Calculated properties

Compound  Symmetry  System  experiment  Theory  Remark  Result
orthorhombic Li3NbS2Se2  Cmm2  (100) in-plane biaxial strain of +1.6%  -  r²SCANh  -  computed lowest direct bandgap 3.719 eV
orthorhombic TiRu6Si5  Cmmm  +1% axial strain in the [010] direction  -  r²SCAN  -  DOS within ~0.4 eV of EF 0.167 states/eV per atom; E_strained − E_unstrained 1.165 meV per atom; σ_uniaxial (tensile > 0) 2.944 GPa
hexagonal Co3Ni  P6_3/mmc  at a pressure of 8 GPa  -  CHGNet 0.3.0 (machine-learned potential)  -  atomic volume 10.2 Å3/atom
CuMnO2  P-1  -  ordered moment 3.05 μB (triclinic, magnetically ordered, powder, for Mn, earlier neutron diffraction)  vdW-DF2  -  directionally averaged hole effective mass (harmonic mean) 1.789 m_e; highest spin moment of any atom 3.480 μ_B
orthorhombic SrGaF5  Immm  -  -  HSE06  -  atomic volume 16.0 Å3/atom
Bi3CuSiSe7  P63  -  -  r²SCAN  -  electron effective mass 0.30 m_e
rhombohedral CuInHf2O6  R3  -  -  sX-LDA  -  computed lowest direct bandgap 3.708 eV
monoclinic Ba2InTe4  P2_1/m  (001) in-plane biaxial strain of +1%  -  r²SCAN  -  computed band gap Eg 0.00 eV
tetragonal Sc2RuRhCo4C2  I4/mmm  -  -  r²SCAN  -  E_f -0.30 eV atom⁻¹
monoclinic Pb3Be3S2Se4  Cm  +0.75% axial strain in the [010] direction  -  r²SCAN  -  longest Pb bond length in the first coordination shell 3.104 Å; mean strain normal to the load axis -0.173 %
tetragonal CHN  I4mm  -  -  PET-OMAD-S+D3(BJ) (machine-learned potential)  -  lowest q = 0 optical phonon frequency ν_opt (minus sign if imaginary) 215.0 cm-1
famatinite Cu3SbS4  I-42m  uniaxially strained by +1% along [001], zero transverse strain  -  PBEsol  -  DOS within ~0.2 eV of EF 0.262 states/eV per atom; E_strained − E_unstrained 0.508 meV per atom; σ_uniaxial (tensile > 0) 1.012 GPa
Ta2NbW8  C2/m  at 6 GPa  -  MACE-MPA-0 (machine-learned potential)  -  atomic volume 16.3 Å3/atom
Hf2TaWCr8  P-4m2  -  -  HSE06  -  DOS within ~0.4 eV of EF 0.487 states/eV per atom
fluorite TiO2  Fm-3m  -  -  MS1  -  ΔE relative to Pbcn 248.0 meV per atom
LaTlSeTe  P-6m2  on the lattice of YTlSeTe  -  r²SCAN  -  Voigt–Reuss–Hill shear modulus 21.37 GPa; modulus of elasticity (Hill average) 56.09 GPa; elastic stiffness constant C11 70.61 GPa; elastic stiffness constant C12 36.91 GPa; elastic stiffness constant C13 38.33 GPa
monoclinic La4CoAg2  C2/m  at a pressure of 8 GPa  -  HSE06  -  computed band gap Eg 0.00 eV
rhombohedral Cr2SSe2  R-3m  -  -  r²SCAN-L  -  directionally averaged hole effective mass (harmonic mean) 0.531 m_e; highest spin moment of any atom 3.026 μ_B
rhombohedral In3GaSe4  R3m  -  -  PET-MAD-S 1.6+D3(BJ) (machine-learned potential)  without LO-TO splitting  highest Γ-point phonon frequency 262 cm-1
tetragonal TiTa2Mo5  I4/mmm  -  -  MN15-L  -  DOS within ~0.2 eV of EF 0.731 states/eV per atom
rhombohedral NaScAg2Cl6  R3  -  -  SevenNet-l3i5 (machine-learned potential)  -  E_f -1.42 eV atom⁻¹
Mo3VS8  Cmcm  -  -  HSE06  -  DOS within ~0.4 eV of EF 0.239 states/eV per atom
PbBeZn2Te4  P3m1  -  -  r²SCAN  -  atomic volume 30.6 Å3/atom
CrVO4-type GaPO4  Cmcm  on the lattice of AlPO4  unstrained GaPO4 (P3121): band gap 7.1 eV  GW (G₀W₀@r²SCAN)  -  computed lowest direct bandgap 7.066 eV
hexagonal BaHOBr  P6_3mc  with the lattice vectors of SrHOBr  -  HSE12  -  computed band gap Eg 6.73 eV
trigonal In3AlN2As2  P3m1  -  -  r²SCAN  doubtful: the cell is unstable against strain in DFT  bulk modulus B 83 GPa
TiNiSi-type MnCoSi  -  (001) in-plane biaxial strain of +1%  -  AM05+SOC  -  magnetization M 1.11 Bohr magnetons per atom
orthorhombic V2MoO8  Cmm2  +1.5% axial strain in the [100] direction  -  PBEsol+U  -  electron effective mass 0.87 m_e
rhombohedral Mg5Mn2Se3Te4  R3m  -  -  HSE06  -  computed band gap Eg 1.72 eV
tetragonal CaIn2Bi  P4/mmm  -  -  AM05  doubtful: it includes the strain energy of another functional's geometry  E_f -0.40 eV atom⁻¹
Sc8AsP3Se4  R-3m  -  -  PBEsol  -  atomic volume 19.1 Å3/atom
orthorhombic HgGeTe  Pmn2_1  -  -  PBEsol  -  ρ 7.808 g cm⁻³; average nearest-neighbor distance 2.833 Å; unit-cell parameter a 4.117 Å; unit-cell parameter b 7.014 Å; lattice parameter c 5.905 Å; average distance from the Te site to its 3 nearest neighbors 2.802 Å